{"compound": "GaAl26P27", "space_group": "F-43m, cubic", "method": "B3LYP", "volume [Å³ per atom]": 21.0}
{"compound": "Ag20Au15Sn", "space_group": "Pmm2, orthorhombic", "method": "DFT-r2SCAN", "bulk modulus B [GPa]": 121}
{"compound": "layered hexagonal MgMoN2", "system": "start: r²SCAN", "method": "GW (G0W0 from r2SCAN)", "calculated energy gap [eV]": 1.29}
{"compound": "Fe6Al2B", "space_group": "P-62m, hexagonal", "system": "(21-30) surface plane", "method": "DFT-r2SCAN", "surface energy γ [J/m2]": 2.24}
{"compound": "BaPd2Zn2", "space_group": "I4/mmm, tetragonal", "system": "(110) surface plane", "method": "DFT-r2SCAN", "work function [eV]": 3.32}
{"compound": "Tl2HfSe3", "space_group": "P21/m, monoclinic", "method": "r2SCAN+rVV10", "calculated density [g/cm³]": 8.22, "energy above the convex hull of competing phases [meV per atom]": -10, "cohesive energy Ec [eV atom⁻¹]": 4.28}
{"compound": "Cu3VS4", "space_group": "P-43m, cubic", "system": "ion: Cu, by: vacancy, directions: 1", "method": "HSE06 (on a learned potential's structures, which DFT didn't relax again where its forces were small, with any size correction from that potential's own relaxations, and in HSE06's lattice)", "HSE06 hybrid-functional diffusion barrier of copper vacancies along the easiest route [eV]": 0.94}
{"compound": "Y2Be2SiO7", "space_group": "P-421m, tetragonal", "system": "(201) surface plane", "method": "DFT-r2SCAN", "surface energy γ [J/m2]": 1.46}
{"compound": "MgIn2Se4", "space_group": "R-3m, rhombohedral", "method": "r2SCAN+rVV10", "ΔEf [eV atom⁻¹]": -0.91}
{"compound": "RbPd3O6", "space_group": "C2/m, monoclinic", "system": "neutral O monovacancy, O-rich conditions", "method": "DFT-r2SCAN", "defect formation energy [eV]": 0.67}
{"compound": "Y4In3Ga(AsO4)8", "space_group": "I-42m, tetragonal", "method": "B3LYP", "calculated band gap in the presence of spin-orbit coupling [eV]": 4.42, "calculated density [g/cm³]": 5.08, "energy above the convex hull of competing phases [meV per atom]": 79}
{"compound": "Ho6As5Br", "space_group": "C2/m, monoclinic", "method": "DFT-r2SCAN", "ΔEf [eV atom⁻¹]": -1.77}
{"compound": "Y3GaO6", "space_group": "Cmc21", "method": "DFT-HSE06", "calculated minimum vertical gap between the valence and conduction bands [eV]": 5.54, "calculated band gap in the presence of spin-orbit coupling [eV]": 5.42, "observed": "band gap 5.49 eV (powder, UV-visible absorption)"}
{"compound": "SrBiSbO6", "space_group": "P312, trigonal", "method": "the study of doping limits (r2SCAN, against HSE06's band edges)", "p-type pinning energy relative to the VBM [eV]": 1.67, "n-type doping limit below the conduction band minimum [eV]": -0.85}
{"compound": "Ni15Zn4Ge", "space_group": "P4/mmm, tetragonal", "method": "DFT-r2SCAN", "volume [Å³ per atom]": 11.0}
{"compound": "DyIr3B2", "space_group": "P6/mmm", "method": "DFT-r2SCAN", "bulk modulus B [GPa]": 266}
{"compound": "Mg2InSbN4", "space_group": "Pmn21, orthorhombic", "system": "(010) surface plane", "method": "DFT-r2SCAN", "surface energy γ [J/m2]": 1.21}
{"compound": "Nb7Te6", "space_group": "P-1, triclinic", "method": "DFT-r2SCAN", "bulk modulus B [GPa]": 50}
{"compound": "Sc2N", "space_group": "R-3m, rhombohedral", "system": "(0001) surface plane", "method": "RPBE", "E_ads(O) from RPBE [eV]": -3.299}
{"compound": "Cd5OS4", "space_group": "I-4", "method": "r2SCAN+rVV10", "calculated density [g/cm³]": 5.13, "energy above the convex hull of competing phases [meV per atom]": 43, "cohesive energy Ec [eV atom⁻¹]": 3.01}
{"compound": "brannerite-type MgV2O6", "method": "DFT-r2SCAN", "elongation of the crystal's equilibrium form": 1.01, "particle flatness (Wulff model)": 1.355, "Wulff area fraction of the main facet family [%]": 30, "surface energy weighted by Wulff facet area fractions [J/m2]": 0.66, "formation energy ΔEf for a 5 nm crystallite [eV atom⁻¹]": -2.600, "equilibrium morphology sphericity": 0.88}
{"compound": "UMgPd6", "space_group": "P4/mmm, tetragonal", "method": "DFT-r2SCAN", "ΔEf [eV atom⁻¹]": -0.61}
{"compound": "Ta2GaC MAX phase", "space_group": "P63/mmc", "system": "(0001) surface", "method": "DFT-r2SCAN", "r2SCAN E_ads(N2, molecular) [eV]": -2.00}
{"compound": "YRh5", "space_group": "P6/mmm, hexagonal", "system": "(10-12) surface plane", "method": "DFT-r2SCAN", "work function [eV]": 4.29}
{"compound": "NbMoB", "space_group": "Cmcm, orthorhombic", "method": "DFT-r2SCAN", "ΔEf [eV atom⁻¹]": -0.42}
{"compound": "Heusler CuAuZn2", "space_group": "Fm-3m", "method": "DFT-r2SCAN", "volume [Å³ per atom]": 14.2, "observed": "volume 14.38 Å³/atom (diffraction)"}
{"compound": "Er2CO", "space_group": "R-3m, rhombohedral", "method": "DFT-r2SCAN", "remark": "4f moments left out", "total magnetic moment per atom [μB/atom]": 0.00}
{"compound": "Dy5S4", "space_group": "R-3m, rhombohedral", "system": "(10-110) surface plane", "method": "DFT-r2SCAN", "r2SCAN E_ads(NH3, molecular) [eV]": -0.94}
{"compound": "Zr2NiAs2", "space_group": "P63/mmc, hexagonal", "method": "DFT-r2SCAN", "bulk modulus B [GPa]": 147}
{"compound": "Ni5RhIn3Ge3", "space_group": "Pmm2", "method": "DFT-r2SCAN", "remark": "the magnetic order is undecided", "largest site-resolved magnetic moment [μ_B]": 0.16, "magnetization [T]": 0.04, "absolute DOS spin polarization at EF [%]": 18, "magnetic energy difference ΔE = E_other − EFM (lowest-energy other order) [meV per magnetic atom]": 0.0}
{"compound": "UReB4", "space_group": "Pbam", "method": "r2SCAN+rVV10", "ΔEf [eV atom⁻¹]": -0.57}
{"compound": "Hf7As4", "space_group": "C2/m, monoclinic", "method": "DFT-r2SCAN", "remark": "the magnetic order is undecided", "largest site-resolved magnetic moment [μ_B]": 0.07, "magnetization [T]": 0.03, "absolute DOS spin polarization at EF [%]": 1}